DFT results

formula & space group & system & expt. & method & calculated Eg [eV] \\
\hline
Sc2Te2S & C2/c & - & - & LAK & 0.29 \\
Ir5In & P-62m & - & - & HSE06 & 0.00 \\
HfSnO4 & I-4m2 & +1.6% biaxial strain in the (110) plane, other dimensions held & - & GLLB-SC & 5.56 \\
cotunnite-type PbBr2 & - & at 4 gigapascals & PbBr2 (Pnma) at ambient pressure: optical gap 3.97 eV (8 K, polarized reflectance) & DD-r2SCANH & 4.40 \\
AuInI4 & I-4 & - & - & PBE0 & 3.28 \\
RbHS & P21/m & - & - & HSEsol & 4.18 \\
K2ThCu2S4 & C2/m & at 1.5 gigapascals & K2ThCu2S4 (C2/m) at ambient pressure: band gap 2.17 eV (optical measurement) & HSE06 & 2.01 \\
Nb4C3N & P4/mmm & on the lattice of Hf4C3N & - & HSE12 & 0.00 \\
CsPbSb & P63mc & - & - & HSE06 & 0.71 \\
Ca2PBr & R-3m & using the Ca2PI cell parameters & - & LDA & 1.48 \\
HfSn2Te6 & R-3 & at 2 gigapascals & - & HSE06+D3(BJ) & 0.00 \\
ZrV & P4/nmm & - & - & HSE03 & 0.00 \\
Mg3InN3 & P4/mmm & - & - & HSE06 & 0.00 \\
Ba2SnGeO6 & P21 & - & - & DD-RSH-CAM & 6.39 \\
open-framework Si (Si24) & - & under uniaxial strain of -1.6% in the [010] direction & unstrained Si (Cmcm): band gap 1.29 eV (powder, optical absorption edge) & LDA & 0.29 \\
MgCoGe & P4/nmm & -0.75% (001) biaxial strain & - & HSE06 & 0.00 \\
stannite-type Cu2ZnSiTe4 & - & - & band gap 1.47 eV (tetragonal) & LDA & 0.18 \\
Zr5NbC2N4 & Amm2 & - & - & HSE06 & 0.00 \\
Li4CuNBrCl & Imm2 & - & - & GW (G0W0@r2SCAN) & 2.13 \\
Ag2ZnSiS2TeSe & P1 & - & - & revM11 & 6.17 \\
Sr2IrH5 & I4mm & under uniaxial strain of +1.2% in the [001] direction & - & GW (G0W0@HSE06) & 1.90 \\
NiAlGe & F-43m & uniaxial [110] strain of +2.4%, laterally clamped & - & r2SCAN+SOC & 0.00 \\
Hg4BeS4Se & R3m & - & - & HSE06 & 0.79 \\
NiAs-type IrSn & - & +1.5% (11-20) biaxial strain & - & HSE06 & 0.00 \\